Calculated properties

- Mg2Sn5(100) surface (space group P4/mbm), slab thickness = 15.6 Å: PET-MAD-S 1.6 (machine-learned potential) specific surface energy 0.50 J m-2
- LaRh2NiB (space group P2/m), Fe substituting for Ni, 1-in-6 replacement: r2SCAN meta-GGA mean density of states in a window of roughly ±0.4 eV centred on EF 0.215 states/eV per atom, spin polarisation near the Fermi level -30.07 %, total magnetic moment per cell 1.422 μ_B, max. atomic spin moment ms 2.038 μ_B
- ScZrN (space group P3m1), C substituting for N, 1-in-9 replacement: rVV10 mean density of states in a window of roughly ±0.4 eV centred on EF 0.791 states/eV per atom
- ordered Sn0.25Si0.25Ge0.5 (space group Pm), neutral Ge on the Si site (next to 4 Ge), 32-atom supercell, referenced to the pure elements: LAK (remark: doubtful: it includes the strain energy of another functional's geometry) E_f -0.08 eV
- Ba2BiTaO6 (space group C2/m), V substituting for Bi, 1 in 4: B3LYP calculated maximum bandgap in the neighbourhood of the Fermi energy 3.017 eV, calculated E_gap (HOMO-LUMO) 3.017 eV, total magnetic moment per cell 2 μ_B, max. atomic spin moment ms 1.641 μ_B [measured: Ba2BiTaO6 (R-3): band gap 3.2 eV (film, 40 nm, optical absorption)]
- Y2S2Se (space group Immm): DFT-LDA formation energy -2.17 eV per atom
- Ir4PtAl5 (space group P4/mmm), (110) surface, 8.3 Å film: r²SCAN+SOC mean density of states in a window of roughly ±0.2 eV centred on EF 0.464 states/eV per atom
- LaYAuSi3 (space group Fmmm), neutral Si interstitial, 24-atom cell, from the pure elements: r²SCAN+SOC (remark: doubtful: it includes the strain energy of another functional's geometry) E_f 2.60 eV
- Mo2N3 (space group Cm), neutral interstitial C, 30 atoms per supercell: OFR2 total magnetic moment per cell 0.000 μ_B, max. atomic spin moment ms 0.000 μ_B
- NbPd (space group C2/m), (100) surface, 18.1 Å film: r2SCAN meta-GGA vacuum work function 4.30 eV
- ordered Ba0.5Sr0.5Al2S4 (space group C222): PET-MAD-S 1.6 (machine-learned potential) V/N 24.8 Å³ per atom
- BaCu2Sb2(100) surface (space group P4/nmm), slab thickness = 9.3 Å: MS-B86bl mean density of states in a window of roughly ±0.2 eV centred on EF 0.423 states/eV per atom
- CZTS (space group I-42m), Mn substituting for Cu, dopant: Mn, 12.5%: r2SCAN meta-GGA (remark: doubtful: the moment doesn't fit the electron count, so bands are partly filled on this k-mesh) calculated E_gap (HOMO-LUMO) 0.000 eV
- TiCoNiGa (space group F-43m): GGA-PBEsol B0 195 GPa
- RuRh3Al4 (space group Pmmm), neutral Ru-on-Rh antisite (site 1 of 2), 32-atom cell, from the pure elements: r²SCAN+D3(BJ)-ATM E_f 0.73 eV
- SrCa6Mg2 (space group P4/mmm): r2SCAN meta-GGA mean density of states in a window of roughly ±0.4 eV centred on EF 1.018 states/eV per atom